pyrite-type MnTe2 (Pa-3), (100) surface, ending in half a plane of Mn over Te / r2SCAN+rVV10 / outer atoms move out from slab middle (Mn): -2.21 Å
CdZnTe2 (I-42d), Li on Cd's site, in the growth that favours it most / r2SCAN+rVV10 with HSE06 band edges / formation energy with Fermi level at valence band top (charge 0): 0.87 eV / formation energy with Fermi level at valence band top (charge -1): 0.92 eV
orthorhombic calcium tin oxide, (100) facet, top layer 2 O, then Ca, from the bulk band edges / HSE06 / ionization potential: 8.0 eV [experimental value: CaSnO3 (Pnma): ionisation energy = 8.207 eV (film, 17 nm, in situ UPS)]
ScTiFe4 (F-43m), (110) facet, top layer half a plane of Fe, then ScTiFe2 / r2SCAN / outer atoms move out from slab middle (Fe): -0.10 Å
Ru2O5 (C2/c), (001) facet, top layer O, then O and Ru / r2SCAN / work function: 6.4 eV
Cu2MgSiTe4 (I-42m), phosphorus dopant on a silicon site / r2SCAN+rVV10 with HSE06 band edges / emission width at 300 K (electron capture at charge +1): 0.20 eV
Nb5Ge3B (P63/mcm) / r2SCAN / nearest neighbours (Nb–B): 2.31 Å / nearest neighbours (Nb–Nb): 2.66 Å / nearest neighbours (Nb–Ge): 2.71 Å
CaPdAl (Pbcm), (010) facet, top layer 2 Al, then Ca / r2SCAN / work function: 4.1 eV